{"formula": "Ge3S4Se2", "sg": "P-3m1", "xc": "optB88-vdW", "density of states within about 0.2 eV of the Fermi level [states/eV per atom]": 0.157}
{"formula": "Gd-Pt compound GdPt3", "sg": "Pm-3m", "case": "on the lattice of GdIr3", "xc": "PBEsol", "magnetic moment [μB per atom]": 1.76}
{"formula": "zinc-blende InP", "sg": "F-43m", "case": "-2% uniaxial strain along [111]", "measured": "InP (F-43m): highest zone-centre phonon = 304 cm⁻¹ (at room temperature, by Raman scattering, on a single crystal)", "xc": "Vashishta (force field)", "remark": "without LO-TO splitting", "highest zone-center phonon [cm⁻¹]": 329}
{"formula": "InGaAlAs3 (indium gallium aluminum arsenide)", "sg": "P3m1", "xc": "PET-OMat-S (machine-learned potential)", "bulk modulus [GPa]": 57}
{"formula": "Sr2HfSnO6", "sg": "I4/m", "case": "-3% uniaxial strain along [110]", "xc": "PBE", "energy relative to the unstrained cell [meV/atom]": 9.836, "uniaxial stress, positive in tension [GPa]": -7.526}
{"formula": "MgGeN2", "sg": "R3m", "xc": "LDA", "elastic constant C33 [GPa]": 319.3, "elastic constant C44 [GPa]": 55.30}
{"formula": "Ni-Fe-Sn compound Ni5FeSn2", "sg": "Amm2", "case": "at 15 GPa", "xc": "r2SCAN", "magnetic moment [μB per atom]": 0.42}
{"formula": "Hf2S2SeTe", "sg": "P3m1", "xc": "r2SCAN+D3(BJ)", "formation energy [eV per atom]": -1.37}
{"formula": "hafnium titanate (HfTiO4)", "sg": "C2/m", "case": "+1.2% biaxial strain in the (001) plane", "xc": "MACE-MPA-0 (machine-learned potential)", "volume [Å³ per atom]": 13.2}
{"formula": "AlGaP2 (aluminum gallium phosphide)", "sg": "P-4m2", "case": "-3% biaxial strain in the (001) plane, other dimensions held", "xc": "GFN1-xTB (tight binding)", "energy relative to the unstrained cell [meV/atom]": 19.91, "mean in-plane stress, positive in tension [GPa]": -5.278}
{"formula": "Hf2TaC2N", "sg": "P-3m1", "xc": "MACE-MPA-0 (machine-learned potential)", "remark": "without LO-TO splitting", "highest zone-center phonon [cm⁻¹]": 593}
{"formula": "zinc sulfate (ZnSO4)", "sg": "F-43m", "case": "at 6 GPa", "measured": "ZnSO4 (zinkosite, Pnma) at ambient pressure: density = 3.883 g/cm³ (298 K)", "xc": "PBEsol", "lattice constant a [Å]": 7.620, "density [g/cm³]": 2.424, "mean distance to the nearest neighbour [Å]": 1.518, "shortest distance from O to its first shell of neighbours [Å]": 1.452, "longest distance from O to its first shell of neighbours [Å]": 1.452, "change in volume [%]": -6.332}
{"formula": "Rb2SrPbBr6 (rubidium strontium lead bromide)", "sg": "P21/c", "xc": "PBE", "formation energy [eV per atom]": -1.75}
{"formula": "BaCaRu2O6", "sg": "P4/mmm", "xc": "PBE", "volume [Å³ per atom]": 12.6}
{"formula": "BaAs2", "sg": "P6/mmm", "xc": "PBE", "density of states within about 0.2 eV of the Fermi level [states/eV per atom]": 0.487}
{"formula": "TaWMo2S8 (tantalum tungsten molybdenum sulfide)", "sg": "Pmm2", "case": "+3.6% uniaxial strain along [100]", "xc": "GFN1-xTB (tight binding)", "density of states within about 0.4 eV of the Fermi level [states/eV per atom]": 0.279, "energy relative to the unstrained cell [meV/atom]": 9.541, "uniaxial stress, positive in tension [GPa]": 4.644}